Crystal  Symmetry  System  Method  Remark  Result  experiment
trigonal RbHgBiBr₆  #149  -  HSEsol  -  computed band gap 3.36 eV  -
FePt5  P-62m  Mn substituting for Fe, 1 in 6  PBEsol  -  substitution energy -0.29 eV  -
hexagonal SrGa₅  #191  -  PBEsol  -  bulk modulus 48 GPa  -
(1 0 1) tetragonal AgBiF₄ surface  #123  9.8 Å film  r2SCAN  -  ionization potential 6.30 eV  -
orthorhombic Ba₂ZnBi₂  #72  -  HSE06  -  density 6.633 g/cm³; mean distance to the nearest neighbour 3.084 Å; lattice constant a 7.355 Å; lattice constant b 14.45 Å; lattice constant c 7.140 Å; mean distance from Zn to its 4 nearest neighbours 2.863 Å  a = 7.28, b = 14.325, c = 7.089 Å (200 K, diffraction, on the paper's own axes)
(101̄1) hexagonal MnGe surface  #191  10.8 Å film  LDA  -  work function 4.25 eV  -
SrMgGe  Pnma  (001) surface, 8.5 Å film  HISS  -  computed band gap 0.43 eV  -
orthorhombic WHg₂TlF₆  #71  point defect Cl_{F} (site 1 of 2), 1 in 18  HISS  -  density of states within about 0.4 eV of the Fermi level 0.281 states/eV per atom  -
tetragonal Sc₂CrPt₉  #123  point defect Pt_{Sc} (q = 0), 24-atom cell  PBEsol  -  density of states within about 0.4 eV of the Fermi level 0.905 states/eV per atom; spin polarisation near the Fermi level 23.25 %; net spin moment of the cell 4.153 μB; largest spin moment on one atom 2.715 μB  -
tetragonal Co₉B₂Ge₄  #121  -  r²SCAN+rVV10  -  density of states within about 0.4 eV of the Fermi level 0.594 states/eV per atom; spin polarisation near the Fermi level -31.24 %; largest spin moment on one atom 0.959 μB  -
monoclinic BeP₂  #15  point defect Cl_{Be} (site 2 of 2), 1 in 8  r2SCAN  -  computed widest gap near the Fermi level 1.007 eV; computed gap between filled and empty levels 0.000 eV  -
(0 0 1) orthorhombic Y₂Te₃ surface  #70  12.9 Å film  HSE06  -  computed band gap 1.76 eV  -
(112̄0) hexagonal V₂AlN surface  #194  7.1 Å film  HSE06  doubtful: it includes the strain energy of another functional's geometry  surface energy 2.38 J/m²  -
PtCuAl4  C2/m  (100) surface, 20.2 Å film  PET-OMat-S (machine-learned potential)  -  surface energy 1.16 J/m²  -
rhombohedral Ga₄BAs₃Sb₂  #160  -  r²SCAN+SOC  -  energy of formation -0.18 eV per atom  -
Zr2TiAl3  P63/mmc  (10-10) surface, 9.3 Å film  HSE06  -  work function 3.86 eV  -
(101̄0) trigonal TiTa₂Mo₆ surface  #162  13.3 Å film  HSE06  -  computed band gap 0.00 eV  -
Ba8La  I4/mmm  (100) surface, 12.6 Å film  HSE06  -  computed band gap 0.00 eV  -
monoclinic CaY₂ZrAs₄  #10  point defect V_{Ca} (q = 0), 32-atom cell, from the pure elements  r²SCAN+SOC  doubtful: it includes the strain energy of another functional's geometry  defect formation energy 5.11 eV  -
(0 1 0) orthorhombic Mg₂Au₃Cu surface  #65  20.2 Å film  r2SCAN  -  work function 4.29 eV  -
orthorhombic Pb₄Ti₂ZrSnO₁₂  #42  -  LDA  doubtful: it includes the strain energy of another functional's geometry  energy of formation -2.36 eV per atom  -
KFeFCl2  P4/mmm  Cs substituting for K, 1 in 6  r2SCAN  -  net spin moment of the cell 0.000 μB; largest spin moment on one atom 3.446 μB  -
(1 1 0) tetragonal Ta₃Nb₄ surface  #139  7.0 Å film  HSE06  -  computed band gap 0.00 eV  -
(1 1 0) tetragonal HfTiMoPd surface  #99  6.8 Å film  r2SCAN  -  mean distance to the nearest neighbour 2.668 Å; distance between the film's outermost nuclei 4.667 Å; shortest distance between two atoms 2.596 Å  -
(1 1 0) tetragonal AuZn₂Ga surface  #123  7.4 Å film  vdW-DF2  -  work function 4.40 eV  -
(112̄0) hexagonal Y₂AsSb surface  #194  10.4 Å film  mBEEF  -  computed band gap 0.00 eV  -
rocksalt ZrN  -  point defect Ce_{Zr}, 1 in 16  BEEF-vdW  doubtful: it includes the strain energy of another functional's geometry  substitution energy 0.72 eV  -
tetragonal ZrCuAl₂  #123  point defect Zn_{Al}, 1 in 16  PBEsol  -  substitution energy 0.52 eV  -
tetragonal CoGa₅  #140  point defect Bᵢ (q = 0), 24-atom cell, Co-rich  r²SCAN+rVV10  -  defect formation energy 1.41 eV  -
(112̄0) rhombohedral Ga₄AlAs₃Sb₂ surface  #160  4.1 Å film  PBEsol  -  electron affinity 3.77 eV  -
tetragonal BeZnSiGeAs₄  #82  -  PBEsol  -  density 4.796 g/cm³; mean distance to the nearest neighbour 2.321 Å; lattice constant a 5.483 Å; lattice constant c 10.93 Å; mean distance from Ge to its 4 nearest neighbours 2.431 Å; mean distance from Si to its 4 nearest neighbours 2.382 Å  -
tetragonal K₂Mg₂AsSb  #99  -  PBEsol  -  shear modulus (Hill average) 17.15 GPa; Young's modulus (Hill average) 42.20 GPa; elastic constant C11 61.70 GPa; elastic constant C12 7.80 GPa; elastic constant C13 14.74 GPa; elastic constant C33 39.31 GPa  -